Computed values

## PtCoSi (P4/nmm, no. 129)
MACE-MPA-0 (machine-learned potential) results
volume per atom: 12.9 Å³ per atom

## TiMoRu (P4/nmm, no. 129)
HSE12s results
density of states within about 0.2 eV of the Fermi energy: 0.480 states/eV per atom

## WSnS2Se2 (P-3m1, no. 164)
r²SCAN+rVV10 results
calculated VBM–CBM gap: 0.00 eV

## MnFeCoSn (Pmmm, no. 47)
OFR2 results
net magnetization: 1.60 Bohr magnetons per atom
experimental value: MnFeCoSn (alloy, F-43m): saturation moment per atom 1.01 μB (SQUID magnetometry)

## ZnLaPtAu (R3m, no. 160), in the MgLaPtAu lattice
r2SCAN meta-GGA results
resistivity–mean free path product in the basal plane: 12.60 10⁻¹⁶ Ω m²
ρλ along the c-axis: 24.22 10⁻¹⁶ Ω m²

## Cs2Sr2PBi (P4mm)
mBEEF results
formation energy per atom: -0.81 eV per atom

## ScGaN2 (Pmm2)
PET-OMat-S (machine-learned potential) results
volume per atom: 10.7 Å³ per atom

## Y3ZrO (Pm-3m, no. 221)
LAK results
calculated VBM–CBM gap: 0.00 eV

## CuNiP (F-43m)
OFR2 results
formation energy per atom: -0.26 eV per atom

## HfPtPd2 (P4/mmm, no. 123)
DFT (PBEsol) results
volume per atom: 15.6 Å³ per atom

## Ti6In2N (Fm-3m)
WC results
volume per atom: 15.8 Å³ per atom

## CrMoSi4C6 (P3m1, no. 156)
r2SCAN meta-GGA results
density of states within about 0.4 eV of the Fermi energy: 0.199 states/eV per atom
electron spin polarization in an energy window around E_F: 13.88 %
maximum spin magnetic moment on a single atom: 1.954 μ_B

## SrLa2S2H4 (I4/mmm, no. 139)
SevenNet-0 (machine-learned potential) results
lowest optical-branch frequency at the BZ center (negative for an imaginary mode): 59.01 cm^-1

## FeCo2Sb (I4/mmm)
HSE06 hybrid DFT results
remark: doubtful: it relaxed to a cell whose proportions differ from the given one's by over 8%
formation energy per atom: -0.18 eV per atom

## Ti2IrCo5 (Amm2)
DFT (PBEsol) results
remark: without LO-TO splitting
top zone-centre optical mode: 290 cm^-1

## Ba (Im-3m), +1.5% biaxial strain in the (001) plane
r2SCAN meta-GGA results
density of states within about 0.2 eV of the Fermi energy: 1.274 states/eV per atom
average Fermi velocity: 3.809 10⁵ m/s
ħω_p (directional average): 2.825 eV
in-plane Drude plasma frequency: 2.846 eV
c-axis unscreened plasma energy: 2.782 eV
direction-averaged ρλ: 26.38 10⁻¹⁶ Ω m²

## Li2HfCl6 (R-3)
PET-OMat-S+D3(BJ) (machine-learned potential) results
remark: without LO-TO splitting
top zone-centre optical mode: 330 cm^-1

## TiCu2Si (P4/mmm, no. 123)
r²SCAN+rVV10 results
density of states within about 0.2 eV of the Fermi energy: 0.570 states/eV per atom
average Fermi velocity: 3.831 10⁵ m/s

## Y2Rh (Fm-3m, no. 225)
SevenNet-0 (machine-learned potential) results
lowest optical-branch frequency at the BZ center (negative for an imaginary mode): 98.09 cm^-1

## yttrium selenide fluoride (YSeF) (P63mc, no. 186)
DFT-LDA results
volume per atom: 19.6 Å³ per atom
experimental value: YSeF (Pnma): volume 21.28 Å³/atom (diffraction)

## Na2Tl2Se5S (Cm)
TASK results
hole eff. mass (directional harmonic avg.): 0.692 m₀

## ordered Hg0.4Zn0.6S0.2Se0.8 (R3m, no. 160), (11-20) plane strained biaxially by +2.4%
HSE06 hybrid DFT results
volume per atom: 25.6 Å³ per atom

## CaLa2Cu (P4mm)
DFT (PBEsol) results
formation energy per atom: 0.00 eV per atom

## AgCu2PS4 (Pmn21, no. 31), [010] axis strained uniaxially by +0.8%
r²SCANh results
calculated VBM–CBM gap: 2.27 eV